Simulation summary

r2SCAN+D4 gives CuAu-ordered GaP0.5As0.5 (No. 115) a theoretical smallest direct gap of 1.614 eV. Experiment gives GaP0.5As0.5 (alloy, F-43m) a smallest direct gap of 2.04 eV (polycrystal, 1e+17 carriers per cm³, 300 K, electroreflectance).

B3LYP gives SnSi2O6 (No. 15) a theoretical smallest direct gap of 5.546 eV.

PBE gives CaPbF4 (R-3m) (-1% biaxial strain in the (0001) plane) a theoretical smallest direct gap of 4.950 eV.

r2SCAN predicts that K2NaCl3 (No. 139) ((001)-plane biaxial strain: -3%) has a theoretical smallest direct gap of 5.727 eV.

B3LYP predicts that Pb2TiSnO6 (No. 25) ((001)-plane biaxial strain: -1%) has a theoretical smallest direct gap of 3.407 eV.

HSE06 predicts that ordered PbHf0.5Zr0.5O3 (No. 123) (using the Ba2HfZrO6 cell parameters) has a theoretical smallest direct gap of 3.474 eV.

PW91 predicts that an isolated sheet of CuAlI4 has a theoretical smallest direct gap of 0.797 eV.

PBE predicts that AgCuO (No. 67) (+1.2% uniaxial deformation along [001]) has a theoretical smallest direct gap of 0.310 eV.

HSE06 gives GaAlN2 (Cm) a theoretical smallest direct gap of 4.409 eV.

PBEsol predicts that zinc-blende AlP (F-43m) (+3% biaxial strain in the (111) plane) has a theoretical smallest direct gap of 2.476 eV. Experimentally, unstrained AlP (F-43m) has a smallest direct gap of 3.62 eV.

HSE06@PBE gives MgZn2S3 (P3m1) a theoretical smallest direct gap of 3.523 eV.

GW (G₀W₀@PBE) gives SnGeO4 (Cmmm) a theoretical smallest direct gap of 2.259 eV.

GW (G₀W₀@PBE) predicts that ordered In0.5Ga0.25Al0.25N (No. 156) (at 6 GPa) has a theoretical smallest direct gap of 1.303 eV.

LDA predicts that Cd6S5Se (No. 156) has a theoretical smallest direct gap of 0.503 eV.

HSE06 predicts that ordered ZnS0.5Se0.5 (No. 156) (at 3 GPa) has a theoretical smallest direct gap of 2.637 eV.

rev-vdW-DF2 predicts that SnBiScTe4 (No. 160) has a theoretical smallest direct gap of 0.691 eV.

GW (G₀W₀@PBEsol) predicts that alumina (No. 160) has a theoretical smallest direct gap of 6.663 eV. Experiment gives Al2O3 (α, R-3c) a band gap of 8.7 eV (single crystal).

PBE predicts that low cristobalite (silica) has a theoretical smallest direct gap of 5.612 eV. When SiO2 (P42/mnm) is measured, the optical gap is 8.75 eV (single crystal, 290 K, optical absorption threshold).

HSE06@PBE gives Ba2PbGeF12 (No. 12) (-4.5% uniaxial deformation along [010]) a theoretical smallest direct gap of 5.534 eV.

GW (G₀W₀@PBE) predicts that ordered In0.5Al0.5S0.75Se0.25 (No. 6) ((010)-plane biaxial strain: -0.75%) has a theoretical smallest direct gap of 2.472 eV.

SCAN predicts that SnGeSi4 (No. 44) ((001)-plane biaxial strain: -0.75%) has a theoretical smallest direct gap of 0.540 eV.

GW (G₀W₀@PBE) predicts that NaCl-type barium sulfide (uniaxial strain ∥ [001]: +2%, transverse dimensions constant) has a theoretical smallest direct gap of 3.555 eV. As measured, unstrained BaS (NaCl type, Fm-3m) has a smallest direct gap of 3.94 eV (single crystal, 2 K, direct gap at X point).

r2SCAN+D3(BJ) gives ordered In0.25Ga0.75Se0.75S0.25 (No. 156) (under biaxial strain of +2% in the (0001) plane, other dimensions fixed) a theoretical smallest direct gap of 0.819 eV.

PBE0@PBE gives BAlP2 (No. 156) a theoretical smallest direct gap of 2.777 eV.

PW91 predicts that C2Si (No. 156) ((0001)-plane biaxial strain: -2.4%) has a theoretical smallest direct gap of 2.959 eV.

HSE06 predicts that a sheet of Sb2O2ClBr has a theoretical smallest direct gap of 2.804 eV.

PW91 gives GeSb2S4 (R3m) (+1% uniaxial strain along [0001], other dimensions held) (remark: doubtful: the gap is so narrow that the bands may be crossed or inverted) a theoretical smallest direct gap of 0.195 eV.

AM05 gives ordered Ge0.5Si2.5N4 (No. 6) ((010)-plane biaxial strain: +2.4%) a theoretical smallest direct gap of 3.592 eV.

GFN1-xTB (tight binding) predicts that ordered Sn0.2Si0.1Ge0.7C (No. 5) (under +1.5% shear between [100] and [001]) has a theoretical smallest direct gap of 2.369 eV.

GW (G₀W₀@PBEsol) gives ordered Cd0.5Hg0.5Cl2 (No. 115) a theoretical smallest direct gap of 3.333 eV.

HSE06@PBE predicts that PbSb2O6-type calcium metaantimonate (+1.5% uniaxial deformation along [1-100]) has a theoretical smallest direct gap of 4.791 eV.

PBEsol gives ordered Si0.5Ge0.5 (No. 156) (at 2 GPa) a theoretical smallest direct gap of 0.857 eV.